{"formula": "CdClHO", "sg": "P63mc, no. 186", "xc": "r2SCAN+D4", "V/N [A^3/atom]": 14.8, "experimental value": "volume 14.87 Å³/atom (diffraction)"}
{"formula": "GePtSe", "sg": "Pca21, no. 29", "xc": "rev-vdW-DF2", "V/N [A^3/atom]": 18.8, "experimental value": "volume 18.24 Å³/atom (diffraction)"}